DFT results

Ge2SeTe in P21/m, +3.6% shear strain between [010] and [100] / rev-vdW-DF2 / total energy per atom referenced to zero strain: 5.444 meV/atom / shear stress σs: 1.899 GPa
rhombohedral Be₃MgS₃Se in R3m / PBEsol / lowest zone-centre optic mode frequency (negative when imaginary): 54.49 1/cm / mean high-frequency relative permittivity: 5.394 / polarization-averaged long-wavelength refractive index: 2.322 / linear birefringence (e-ray index minus o-ray index): 0.024
trigonal HgCdSe₂ in P3m1, [11̄00], [0001] shear strain component = +1.5% / PBEsol (remark: without LO-TO splitting) / highest Γ-point phonon frequency: 181 1/cm
rhombohedral NaBiO₃ in R3c / PBEsol (remark: doubtful) / lowest zone-centre optic mode frequency (negative when imaginary): 80.23 1/cm
YAlSe3 in R32 / PBEsol / directional harmonic mean hole mass ⟨1/mh*⟩⁻¹: 0.525 mₑ
cubic Ni₄TiSiO₈ in F4̄3m, +0.8% uniaxial deformation along [001] / SevenNet-l3i5 (machine-learned potential) / volume per atom: 10.2 Å³ per atom
tetragonal Pb₂TiTaO₆ in P4/mmm / PBE+U / volume per atom: 13.2 Å³ per atom
FeCoPtNi in Pmmm, +2% biaxial strain in the (001) plane, other dimensions held / PBE / magnetization M: 1.41 μB per atom [measured: unstrained Fe0.25Co0.25Ni0.25Pt0.25 (alloy, Fm-3m): saturation moment per atom 1.464 μB (magnetization isotherm at 50 K)]
rhombohedral Mg₂TiGeO₆ in R3, (0001)-plane biaxial strain: +3.6% / RPBE (remark: doubtful) / conduction-band effective mass: 1.16 mₑ
monoclinic YSc₂InN₄ in P2/m, (001)-plane biaxial strain: +2.25%, cell clamped out of plane / AM05 / calculated bandgap energy: 0.70 eV
monoclinic IrNi₃GeSi₃ in Pm / PBE / mass density: 8.228 g cm⁻³ / mean distance to the closest neighbouring atom: 2.340 Å / unit-cell edge length a: 5.282 Å / unit-cell edge length b: 3.410 Å / cell length c: 5.885 Å / conventional-cell β: 90.11 deg
orthorhombic NaCd in Pmmn / PBE+D3 / calculated bandgap energy: 0.00 eV
orthorhombic Pt₃Cd₃Ge₂ in Pmm2 / PBE (remark: doubtful: it includes the strain energy of another functional's geometry) / ΔHf: -0.09 eV/atom
NaLiCl2 in P4/mmm, -1.5% biaxial strain in the (001) plane / GW (G₀W₀@PBE) / calculated smallest direct gap: 8.306 eV
WVS₂Te₂, free-standing 2D crystal, ε_biax = -1.5% in plane / r2SCAN (remark: doubtful) / work function: 4.56 eV
W4SSe7 in P3m1 / rev-vdW-DF2 / calculated bandgap energy: 0.81 eV
BiSbSeTe₂, free-standing 2D crystal / PET-OMAD-S (machine-learned potential) (remark: without LO-TO splitting) / highest Γ-point phonon frequency: 183 1/cm
orthorhombic Ba₂TiSnO₆ in Amm2, +2.4% strain along the [001] axis, no transverse cell relaxation / PBEsol+U / calculated smallest direct gap: 2.076 eV
LiGaO2 in P4/mmm, +1.6% uniaxial strain along [001], other dimensions held / PW91 / conduction-band effective mass: 0.19 mₑ
orthorhombic ZrGe₂ in Cmcm, +1.2% uniaxial deformation along [100] / PBEsol / maximum first-shell Zr–neighbour separation r_max: 3.105 Å / average Poisson strain: -0.345 %
B1 KF / r2SCAN / temperature of fusion (T_fus): 1046 K [measured: melting point 1130 K (evaluated literature value)]
trigonal WNb₂ in P3̄m1 / PBE / unit-cell edge length a: 4.601 Å / cell length c: 2.832 Å / mass density: 11.82 g cm⁻³ / mean distance to the closest neighbouring atom: 2.819 Å / shortest Nb–X distance (X in the first shell): 2.818 Å / maximum first-shell Nb–neighbour separation r_max: 2.832 Å
monoclinic HfZrO₄ in Pc, +2.25% uniaxial deformation along [001] / optB88-vdW (remark: doubtful) / directional harmonic mean hole mass ⟨1/mh*⟩⁻¹: 2.377 mₑ
marcasite-type FeSe2 in Pnnm / GW (G₀W₀@PBE) (remark: doubtful) / calculated smallest direct gap: 0.818 eV